We ran MACE-MPA-0 (machine-learned potential) on GeSnN2 (R-3m, rhombohedral) (at 5 GPa) and found that its V/N is 13.1 Å^3/atom. When a sheet of ZrSeTe (ε_biax = -1% in plane) is calculated with MS2, the workfunction is 4.98 eV. We ran rSCAN on SnCSi6 (P-42m, tetragonal) and found that its V/N is 18.7 Å^3/atom. When NiHfSi2 (Pmn21, orthorhombic) (ε_[100] = -0.75%, uniaxial) is calculated with DFT-PBE, the density of states within about 0.2 eV of the Fermi energy is 0.280 states/eV per atom, the strain energy is 0.435 meV/atom and the axial stress under uniaxial loading (tensile positive) is -1.245 GPa. When Lu2BiLaO6 (P-3m1, trigonal) is calculated with vdW-DF2 (remark: doubtful: it includes the strain energy of another functional's geometry), the formation energy is -3.20 eV atom⁻¹. When RuWO4 (P-6m2, hexagonal) is calculated with PBE+D3(BJ), the V/N is 11.6 Å^3/atom. We ran PET-OMAD-S (machine-learned potential) on InZn2AgSe4 (I-42m, tetragonal) and found that its compression modulus is 58 GPa. We ran r²SCAN+rVV10 on lithium metal (Li) (Fm-3m, cubic) and found that its V/N is 20.9 Å^3/atom. In the lab, it shows a volume of 21.35 Å³/atom (diffraction). When Y2MgP2Br2 (R3m) is calculated with DFT (LDA), the V/N is 27.2 Å^3/atom. We ran PET-OMat-S (machine-learned potential) on CuPt-ordered GaInSb2 and found that its lowest optical-branch frequency at the BZ center (negative for an imaginary mode) is 31.25 cm-1. When CaAl2TiO6 (P4/mmm) is calculated with MACE-MPA-0 (machine-learned potential), the c44 is 104.5 GPa, the Poisson's ratio (Hill) is 0.245, the longitudinal sound velocity vl (polycrystalline) is 9.186 km/s, the polycrystalline transverse sound velocity is 5.335 km/s and the θD^el is 823.8 K. When a sheet of ferrous bromide (FeBr2) (ε_biax = +1% in plane) is calculated with DFT-PBEsol (remark: without LO-TO splitting), the maximum zone-center phonon frequency (no LO-TO splitting) is 233 cm-1. We ran DFT-PBEsol on ZnMg6O7 (R-3m, rhombohedral) (ε_[11-20] = +2%, uniaxial) and found that its calculated band gap is 3.36 eV. We ran PBE+U on MnCr4Li5O10 (R-3m, rhombohedral) and found that its lattice parameter a is 2.978 Å and its cell parameter along the c axis is 72.77 Å. We ran PET-OMAD-S (machine-learned potential) on CdPb3SSe3 (R3m, rhombohedral) ((0001) biaxial strain, ε = +2%) and found that its V/N is 26.5 Å^3/atom. We ran PET-MAD-S 1.6 (machine-learned potential) on hafnium orthosilicate (HfSiO4) (F-43m, cubic) ((001) biaxial strain, ε = -0.75%) and found that its V/N is 22.8 Å^3/atom. Measurements on unstrained HfSiO4 (I41/amd) find a volume of 10.73 Å³/atom (diffraction).